DFT results

* polar orthorhombic (Pca21) Hf0.5Zr0.5O2 with Ge on 6.25% of the cation sites, (111) film at +2% biaxial strain, one quasi-random Hf15Zr15Ge2O64 cell: GGA-PBEsol (remark: not checked against measurements) a lattice parameter 5.319 Å, unit-cell edge b 5.048 Å, unit-cell parameter c 5.066 Å
* Li-Ag compound LiAg [I4_1/amd]: r²SCAN (remark: the lattice has imaginary phonons at 295 K in one or more functionals) unit-cell parameter a 4.627 Å, c-axis length 6.149 Å; vs measured: a = 3.961, c = 8.283 Å (powder diffraction)
* ZrO2:Mg (Pca2₁, 3.12% cation-site substitution, 1.56% of O sites vacant for charge balance), (111) film, -3% epitaxial strain, one Zr31MgO63 SQS supercell: r²SCAN+rVV10 (remark: not checked against measurements) a lattice parameter 5.194 Å, unit-cell edge b 5.017 Å, unit-cell parameter c 5.046 Å
* LiCu2Ge [Fm-3m]: RPBE unit-cell parameter a 5.980 Å; vs measured: a = 5.892 Å (diffraction)
* Hf0.5Zr0.5O2:Bi (Pca2₁, 18.8% cation-site substitution, 4.69% of O sites vacant for charge balance), fully relaxed Hf13Zr13Bi6O61 supercell, one special quasi-random structure: GGA-PBEsol (remark: not checked against measurements) a lattice parameter 5.297 Å, unit-cell edge b 5.121 Å, unit-cell parameter c 5.149 Å
* perovskite-type SrTiO3, (110) film at +1% biaxial strain, space group Cc, pseudocubic axes a ≤ b: LDA (remark: not checked against measurements) unit cell parameter a 3.858 Å, cell parameter along the b axis 3.858 Å, c-axis length 3.892 Å, Vf.u. 57.94 Å³, mean metal–anion–metal bridging angle between octahedra 170.2 degrees, largest absolute difference between a cell angle and 90° 1.0 degrees
* perovskite SrTiO3 with 1 Si for Ti in 4 formula units, stress-free, space group P4/m, pseudocubic axes a ≤ b ≤ c: LDA (remark: not checked against measurements) unit cell parameter a 3.788 Å, cell parameter along the b axis 3.788 Å, c-axis length 3.816 Å, Vf.u. 54.74 Å³, mean metal–anion–metal bridging angle between octahedra 174.5 degrees
* Al0.75Sc0.25N in the NaCl (B1) structure containing 2.08% calcium and 2.08% zirconium on the metal sites, fully relaxed Al34Sc12ZrCaN48 supercell, one special quasi-random structure: r²SCAN (remark: not checked against measurements) a lattice parameter 4.210 Å
* wz-Al0.67Sc0.33N:Mg,Ti with 8.33% Mg and 8.33% Ti as percentages of all cation sites, fully relaxed Al24Sc16Ti4Mg4N48 supercell, one special quasi-random structure: GGA-PBEsol (remark: not checked against measurements) a lattice parameter 3.354 Å, unit-cell parameter c 4.789 Å
* wz-AlN:Be,Zr with 16.7% Be and 16.7% Zr as percentages of all cation sites, fully relaxed Al32Be8Zr8N48 supercell, one special quasi-random structure: r²SCAN+rVV10 (remark: not checked against measurements) a lattice parameter 3.172 Å, unit-cell parameter c 4.910 Å
* polar orthorhombic Hf0.5Zr0.5O2 (space group Pca2_1) with 3.12% of the cations replaced by Sc and 3.12% by P, fully relaxed Hf15Zr15ScPO64 supercell, one special quasi-random structure: GGA-PBEsol (remark: not checked against measurements) a lattice parameter 5.249 Å, unit-cell edge b 5.032 Å, unit-cell parameter c 5.063 Å
* wurtzite Al0.67Sc0.33N with La on 16.7% of the cation sites, (0001) film at +3% biaxial strain, one quasi-random Al24Sc16La8N48 cell: GGA-PBEsol (remark: not checked against measurements) a lattice parameter 3.522 Å, unit-cell parameter c 4.928 Å
* B-doped layered hexagonal GaN (16.7% of cation sites, layers held flat), in-plane lattice fixed to that of wurtzite (0001) at -3% biaxial strain, one Ga40B8N48 special quasirandom structure: r²SCAN+rVV10 (remark: not checked against measurements) a lattice parameter 2.978 Å, unit-cell parameter c 5.977 Å
* polar Pca2₁ phase of ZrO2 with 6.25 cat.% Ge, (001) film, -1% epitaxial strain, one Zr30Ge2O64 SQS supercell: GGA-PBEsol (remark: not checked against measurements) a lattice parameter 5.226 Å, unit-cell edge b 4.982 Å, unit-cell parameter c 5.091 Å
* polar orthorhombic (space group No. 29) ZrO2 co-substituted with Y (6.25% of cation sites) and Ce (3.12% of cation sites) plus compensating O-site vacancies (1.56% of O sites), fully relaxed Zr29Y2CeO63 supercell, one special quasi-random structure: LDA a lattice parameter 5.223 Å, unit-cell edge b 5.044 Å, unit-cell parameter c 5.071 Å
* wz-AlN:Ca,Hf with 8.33% Ca and 8.33% Hf as percentages of all cation sites, (0001) film, +3% epitaxial strain, one Al40Ca4Hf4N48 SQS supercell: r²SCAN+rVV10 (remark: not checked against measurements) a lattice parameter 3.299 Å, unit-cell parameter c 4.911 Å
* wurtzite polymorph of BeO, at zero stress: HSE a lattice parameter 2.684 Å, unit-cell parameter c 4.358 Å
* wurtzite GaN with La on 33.3% of the cation sites, (0001) film at +2% biaxial strain, one quasi-random Ga32La16N48 cell: LDA (remark: not checked against measurements) a lattice parameter 3.462 Å, unit-cell parameter c 5.353 Å
* In-doped layered hexagonal Ga0.75Sc0.25N (8.33% of cation sites, layers held flat), fully relaxed Ga32Sc12In4N48 supercell, one special quasi-random structure: r²SCAN+rVV10 (remark: not checked against measurements) a lattice parameter 3.448 Å, unit-cell parameter c 4.605 Å
* Ti3O [P-31c]: r²SCAN unit-cell parameter a 5.133 Å, c-axis length 9.467 Å; vs measured: a = 5.15, c = 9.56 Å (diffraction)
* defective CaTiO3 in the perovskite structure with 1 O vacancy and 2 Ti-site Sc per 8 f.u., most stable configuration found, fully relaxed, P1 symmetry, pseudocubic a ≤ b ≤ c: LDA (remark: not checked against measurements) unit cell parameter a 3.779 Å, cell parameter along the b axis 3.790 Å, c-axis length 3.862 Å, Vf.u. 55.32 Å³, mean metal–anion–metal bridging angle between octahedra 150.6 degrees, largest absolute difference between a cell angle and 90° 0.4 degrees
* ZrO2:Al (Pca2₁, 6.25% cation-site substitution, 1.56% of O sites vacant for charge balance), (001) film, 0% epitaxial strain, one Zr30Al2O63 SQS supercell: GGA-PBEsol (remark: not checked against measurements) a lattice parameter 5.241 Å, unit-cell edge b 5.033 Å, unit-cell parameter c 5.058 Å
* scandium-doped wurtzite AlN, 16.7% of cation sites, column-ordered along the c direction, variable-cell relaxation to zero stress, Al40Sc8N48 supercell: GGA-PBEsol a lattice parameter 3.188 Å, unit-cell parameter c 4.991 Å
* Ba-substituted perovskite SrTiO3 (3 Ba on Sr sites per 4 formula units), lowest arrangement found, (111) film at 0% biaxial strain, space group Pm, pseudocubic axes a ≤ b ≤ c: GGA-PBEsol (remark: not checked against measurements; for one orientation of the dopants) unit cell parameter a 3.956 Å, cell parameter along the b axis 3.970 Å, c-axis length 3.970 Å, Vf.u. 62.34 Å³, mean metal–anion–metal bridging angle between octahedra 173.1 degrees, largest absolute difference between a cell angle and 90° 0.1 degrees
* HfO2:La (Pca2₁, 12.5% cation-site substitution, 3.12% of O sites vacant for charge balance), (001) film, -2% epitaxial strain, one Hf28La4O62 SQS supercell: r²SCAN (remark: not checked against measurements; the polar phase is strongly distorted) a lattice parameter 5.184 Å, unit-cell edge b 5.005 Å, unit-cell parameter c 5.231 Å
* wz-AlN:Ga,La with 16.7% Ga and 16.7% La as percentages of all cation sites, fully relaxed Al32Ga8La8N48 supercell, one special quasi-random structure: LDA (remark: not checked against measurements) a lattice parameter 3.233 Å, unit-cell parameter c 5.172 Å
* Hf0.5Zr0.5O2:Ga (Pca2₁, 6.25% cation-site substitution, 1.56% of O sites vacant for charge balance), fully relaxed Hf15Zr15Ga2O63 supercell, one special quasi-random structure: GGA-PBEsol (remark: not checked against measurements) a lattice parameter 5.235 Å, unit-cell edge b 5.023 Å, unit-cell parameter c 5.054 Å
* polar orthorhombic (Pca21) ZrO2 with Y on 6.25% of the cation sites and compensating vacancies on 1.56% of the O sites, (001) film at +3% biaxial strain, one quasi-random Zr30Y2O63 cell: r²SCAN+rVV10 (remark: not checked against measurements) a lattice parameter 5.439 Å, unit-cell edge b 5.229 Å, unit-cell parameter c 5.027 Å
* Rh [Fm-3m]: r²SCAN unit-cell parameter a 3.800 Å; vs measured: a = 3.805 Å (fcc)
* rock salt Al0.75Sc0.25N with Hf on 6.25% of the cation sites and compensating vacancies on 2.08% of the cation sites, stress-free, one quasi-random Al32Sc12Hf3N48 cell: LDA (remark: not checked against measurements) a lattice parameter 4.177 Å
* TiO2:Al (rutile, 2 Al_Ti + 1 V_O in 16 f.u.), lowest arrangement found, (001) film at -2% biaxial strain, space group Fmm2, the ideal rutile cell's axes a ≤ b: LDA (remark: not checked against measurements; the rutile cell can't hold a distortion that may lower it) unit cell parameter a 4.446 Å, cell parameter along the b axis 4.446 Å, c-axis length 2.954 Å, Vf.u. 29.18 Å³, largest absolute difference between a cell angle and 90° 1.1 degrees
* Ruddlesden-Popper Sr2TiO4 supercell (4 f.u.) in which Zr replaces 1 of the Ti atoms, unstressed P4/m phase, ideal Ruddlesden-Popper setting with a ≤ b: LDA (remark: not checked against measurements) unit cell parameter a 3.869 Å, cell parameter along the b axis 3.869 Å, c-axis length 12.554 Å, Vf.u. 93.96 Å³, mean metal–anion–metal bridging angle between octahedra 170.0 degrees